{"formula": "SnMgNa2Se4", "sg": "I-4", "xc": "r2SCAN+D3(BJ)-ATM", "effective mass of electrons [mₑ]": 0.31}
{"formula": "Ta2CO", "sg": "P4/mmm", "xc": "LDA", "average DOS within approximately ±0.4 eV of the Fermi level [states/eV per atom]": 0.484}
{"formula": "8H-SiC", "case": "at a pressure of 2.5 GPa", "xc": "PET-OMat-S (machine-learned potential)", "mean atomic volume [Å³ per atom]": 10.4, "measured": "SiC (8-layer polytype, P63mc) at ambient pressure: volume = 10.34 Å³/atom (diffraction)"}
{"formula": "ZrHfSi", "sg": "Ima2", "xc": "r2SCAN", "calculated energy band gap [eV]": 0.00}
{"formula": "BaNa2Y", "sg": "P4/mmm", "xc": "PBEsol", "mean atomic volume [Å³ per atom]": 38.1}
{"formula": "In3KBr4", "sg": "Cmmm", "xc": "r2SCAN", "enthalpy of formation [eV atom⁻¹]": -1.12}
{"formula": "MnAu4", "sg": "I4/m", "xc": "r2SCAN+rVV10", "mean atomic volume [Å³ per atom]": 16.7}
{"formula": "GaInTe3", "sg": "Cmc21", "xc": "rVV10", "mean atomic volume [Å³ per atom]": 33.5}
{"formula": "GaAl2B6", "sg": "R-3m", "xc": "PBEsol", "average DOS within approximately ±0.4 eV of the Fermi level [states/eV per atom]": 0.130, "G_Hill [GPa]": 101.4, "polycrystalline Young's modulus (Hill) [GPa]": 256.1, "frequency of the highest optical mode at Γ in the computed cell [1/cm]": 953.5, "formation energy referenced to the P6/mmm phases of AlB2 and GaB2 [meV per atom]": 12.67, "Poisson's ratio (Voigt–Reuss–Hill average)": 0.264}
{"formula": "HfTiVN3", "sg": "P3m1", "case": "+1.6% biaxial strain in the (0001) plane", "xc": "PBEsol", "frequency of the lowest Γ-point optical mode (negative values denote imaginary frequencies) [1/cm]": 136.9}
{"formula": "NiIn2", "sg": "I4/mcm", "case": "on the lattice of IrIn2", "xc": "HSE06", "frequency of the lowest Γ-point optical mode (negative values denote imaginary frequencies) [1/cm]": 35.03}
{"formula": "AlCoRuHf", "sg": "F-43m", "case": "lattice parameters set to HfRuIrAl values", "xc": "HLE17", "remark": "doubtful: the cells may be in different spin or electronic states, so their differences needn't come from the stated change", "average DOS within approximately ±0.2 eV of the Fermi level [states/eV per atom]": 0.299}
{"formula": "ZrLa4", "sg": "R-3m", "case": "at a pressure of 2 GPa", "xc": "optB88-vdW", "average DOS within approximately ±0.2 eV of the Fermi level [states/eV per atom]": 1.426}
{"formula": "MoSbF6", "sg": "R-3", "xc": "PBEsol+SOC", "largest single-site spin moment (m_max) [μ_B]": 2.525, "largest absolute orbital contribution to an atom's magnetic moment [μ_B]": 0.091}
{"formula": "monoclinic Cu2SiS3", "sg": "Cc", "case": "+5.4% [010]/[100] shear strain", "xc": "PBEsol", "frequency of the lowest Γ-point optical mode (negative values denote imaginary frequencies) [1/cm]": 68.29}
{"formula": "NiFe3", "sg": "P63/mmc", "xc": "HSE06", "remark": "not the ground state", "total magnetic moment per atom [μB per atom]": 2.51}